Compound & Symmetry & Functional & Remark & Computed band gap [eV] & lab value \\
\hline
lithium metaarsenate & #161 & r²SCANh & - & 3.32 & - \\
Hg3CdSb4 & P21 & r2SCAN & - & 0.00 & - \\
Cs$_3$TaO$_4$ & #121 & HSE06 & - & 4.80 & - \\
FeNi$_2$SbO$_6$ & #146 & r²SCAN+U & - & 2.38 & - \\
Rh2O3 & P21/m & DD-r²SCANH with spin-orbit coupling & - & 1.73 & Rh2O3 (I, R-3c): band gap = 1.4 eV \\
WVNaO$_6$ & #11 & r2SCAN & - & 3.20 & - \\
Mg$_3$BaTe$_4$ & #40 & HSE06 & - & 3.10 & - \\
NbCrBa$_2$O$_6$ & #166 & r2SCAN & - & 2.14 & - \\
Ag$_4$GeTe$_3$ & #194 & PBE & - & 0.09 & - \\
LaKGeS$_4$ & #4 & HSE06 & - & 3.45 & band gap = 3.4 eV (monoclinic) \\
FeNb$_4$Si & #124 & r2SCAN & - & 0.00 & - \\
Sn2P2S6 & P21/c & HSE06 & - & 2.21 & - \\
MgBa$_2$Cl$_6$ & #14 & HSE06 & - & 6.99 & - \\
Mn$_{10}$Tb$_3$Na$_{23}$O$_{36}$ & #5 & r²SCAN+U & 4f levels left out & 1.86 & - \\
Rb3Co4O8 & P-4 & r²SCAN+U & - & 1.06 & - \\
vacancy-ordered double perovskite cesium hexabromoplatinate(IV) & - & DD-r²SCANH with spin-orbit coupling & - & 3.13 & optical gap = 1.88 eV (powder) \\
Ni$_6$Mg$_2$B & #225 & r2SCAN & - & 0.00 & - \\
rhenium(IV) fluoride & #43 & r2SCAN & - & 2.19 & - \\
UCoSr$_2$O$_6$ & #14 & r²SCAN+U & - & 1.82 & - \\
Fe$_2$Cs$_4$O$_3$Te$_2$ & #164 & HSE06 & - & 3.06 & - \\
Ni$_4$Co$_6$Fe$_6$H$_5$ & #160 & r2SCAN & - & 0.00 & - \\
AgTeI & #91 & HSE06 & - & 1.41 & - \\
CsRbSn2I6 & Fm-3m & r²SCAN+rVV10 & - & 0.27 & Cs0.5Rb0.5SnI3 (alloy, Pnma): band gap = 1.5 eV (film, photoluminescence peak) \\
TaRuAg$_2$O$_6$ & #148 & HSE06 & - & 0.88 & - \\
caesium hexafluorophosphate & #225 & HSE06 & - & 9.26 & - \\
antifluorite Li2Te & Fm-3m & DD-r²SCANH with spin-orbit coupling & - & 3.67 & - \\
orthorhombic CsCaI3 & Pnma & r²SCAN+rVV10 & - & 4.41 & - \\
cadmium indium selenide & #121 & HSE06 & - & 1.73 & CdIn2Se4 (P-42m): band gap = 1.55 eV (photocurrent spectral response in a photoelectrochemical cell) \\
La$_2$AsTe & #141 & r2SCAN & - & 0.00 & - \\
dirubidium telluride & #57 & HSE06 & - & 2.44 & Rb2Te (phase not stated): band gap = 3.3 eV \\
InAgTe & #129 & r2SCAN & - & 0.00 & - \\
Tl$_5$Se$_2$Br & #140 & r²SCAN+rVV10 & - & 0.41 & - \\